DFT results

formula & space group & case & method & volume [Å³/atom] & experimental value \\
\hline
Au & Im-3m & - & PBEsol & 17.0 & Au (Fm-3m): volume 16.96 Å³/atom (diffraction) \\
In$_{2}$SnS & I-42d & (001)-plane biaxial strain: +1.5% & r2SCAN & 31.5 & - \\
tungsten triselenide (WSe$_{3}$) & Imma & - & HISS & 22.4 & - \\
CdHgZn2S4 & Amm2 & - & r2SCAN & 22.4 & - \\
Na$_{3}$Tl$_{2}$Br$_{5}$ & C2/m & - & HSEsol & 30.3 & - \\
β-beryllium nitride & - & (0001)-plane biaxial strain: +2.4% & LDA & 6.8 & unstrained Be3N2 (Ia-3): volume 6.75 Å³/atom (diffraction) \\
MgTl$_{2}$SiSe$_{4}$ & I-42m & (001)-plane biaxial strain: +1% & LDA & 24.8 & - \\
Na$_{2}$InBiIBr$_{5}$ & P1 & - & PET-OMat-S (machine-learned potential) & 36.9 & - \\